First-principles data

Pt5Rh2Ru7 [P3m1]
functional: r²SCAN
cell parameter a: 2.726 Å
c: 30.95 Å

CN [Pnnm]
functional: r²SCAN
cell parameter a: 3.933 Å
length of lattice vector b: 5.292 Å
c: 2.363 Å
expt.: a = 3.935 Å (single crystal, synchrotron single-crystal XRD, on the paper's own axes)

GeSi5 [C2], P substituting for Ge, 1 in 8
functional: r²SCAN
cell parameter a: 12.22 Å
length of lattice vector b: 5.443 Å
c: 7.741 Å
mean dopant-site bond length (CN = 4): 2.344 Å
relative change in volume per atom: -0.776 %

Ir3S8 [R-3], O_S center (3-fold site), substitution level 1/24
functional: r²SCAN
cell parameter a: 7.971 Å
c: 9.902 Å
mean dopant-site bond length (CN = 3): 2.213 Å
relative change in volume per atom: -1.291 %

ZnRh2Y3Mg3 [P-62m]
functional: r²SCAN
cell parameter a: 7.455 Å
c: 3.950 Å
volumetric mass density: 5.335 g cm⁻³
average nearest-neighbor distance: 2.836 Å
minimum interatomic distance: 2.722 Å

YMg6Ca [P4/mmm], Li_Mg center (site 1 of 2), substitution level 1/24
functional: r²SCAN
cell parameter a: 6.705 Å
c: 4.647 Å
mean dopant-site bond length (CN = 12): 3.333 Å
relative change in volume per atom: 0.014 %

ordered Ga0.625Al0.375P0.25As0.75 [Pm]
functional: r²SCAN
cell parameter a: 6.882 Å
length of lattice vector b: 3.976 Å
c: 13.17 Å

TiTlCs2Cl6 [R-3], Se_Cl center, substitution level 1/18
functional: r²SCAN
cell parameter a: 7.699 Å
c: 18.93 Å
d_avg (doped site to nearest atom): 2.297 Å
relative change in volume per atom: -0.177 %

MoK2Cl4Br2 [C2/m]
functional: HSE
cell parameter a: 9.915 Å
length of lattice vector b: 10.07 Å
c: 7.386 Å
volumetric mass density: 2.909 g cm⁻³
average nearest-neighbor distance: 2.632 Å
cell angle beta (conventional cell): 132.6 deg

LaBa2SbO6 [C2/m], Bi_Sb center, substitution level 1/4
functional: r²SCAN
cell parameter a: 10.60 Å
length of lattice vector b: 6.122 Å
c: 6.183 Å
mean dopant-site bond length (CN = 6): 2.094 Å
relative change in volume per atom: 1.366 %

SnCuPdCo [P3m1]
functional: r²SCAN
cell parameter a: 3.905 Å
c: 4.890 Å

W2Si [I4/mcm]
functional: r²SCAN
cell parameter a: 5.945 Å
c: 4.893 Å